{"formula": "ordered Ga0.5Al0.5P", "sg": "P3m1, #156", "case": "(11-20) facet, 3.9 Å film", "xc": "DFT (PBE)", "mean distance to the nearest neighbour [Å]": 2.306, "distance between the film's outermost nuclei [Å]": 2.295, "shortest distance between two atoms [Å]": 2.305}
{"formula": "zinc-blende InP", "sg": "F-43m, #216", "case": "(110) facet, 12.6 Å film", "measured": "electron affinity 4.4 eV ((110) face, derived from the photoelectric threshold)", "xc": "HSE06@PBE", "electron affinity [eV]": 3.98}
{"formula": "NiFe", "sg": "R-3m, #166", "case": "(11-20) facet, 8.7 Å film", "xc": "DFT (PBEsol)", "surface energy [J/m²]": 2.63}
{"formula": "WAl5", "sg": "P6322", "case": "neutral Al vacancy (site 1 of 3), 36-atom cell, Al-rich", "xc": "DFT (PBEsol)", "defect formation energy [eV]": 1.82}
{"formula": "Y2Al4InGaN8", "sg": "C2/m, #12", "xc": "DFT (PBEsol)", "volume [Å³ per atom]": 10.5}
{"formula": "Y2Sc2InN5", "sg": "I4/mmm, #139", "case": "carbon dopant on a nitrogen site (next to 5 Sc and 1 Y), 20% C", "xc": "DFT (PBEsol)", "remark": "doubtful", "net spin moment of the cell [μB]": 0.418, "largest spin moment on one atom [μB]": 0.206}
{"formula": "ordered ZrSe1.5S1.5", "sg": "Pm, #6", "case": "ultrathin sheet, 2 layers", "xc": "PBE0@PBE", "remark": "doubtful: the step to a band edge, which was taken from another method's bands, may not hold here", "electron affinity [eV]": 4.08}
{"formula": "RuCoPdNiSi8", "sg": "Cm, #8", "xc": "DFT (PBEsol)", "density of states within about 0.4 eV of the Fermi level [states/eV per atom]": 0.276}
{"formula": "ZnGa2S4", "case": "(101)-oriented slab, about 9 Å thick (on the ordered crystal's own axes), with O for the outermost S", "xc": "HSE06@PBE", "theoretical smallest direct gap [eV]": 3.751}
{"formula": "PtNiGeSi", "sg": "P21/m", "case": "(010) surface, 5.4 Å film", "xc": "DFT (PBEsol)", "density of states within about 0.2 eV of the Fermi level [states/eV per atom]": 0.580}
{"formula": "A-type Y2O3", "sg": "P-3m1, #164", "case": "neutral oxygen vacancy (6-fold site), 30-atom cell", "xc": "DFT (PBEsol)", "mean outward shift of the defect site's first shell of neighbours [Å]": 0.055, "largest shift of a host atom [Å]": 0.055}
{"formula": "Zn3CdTeSe3", "sg": "R3m, #160", "xc": "PET-OMAD-S (machine-learned potential)", "volume [Å³ per atom]": 25.1}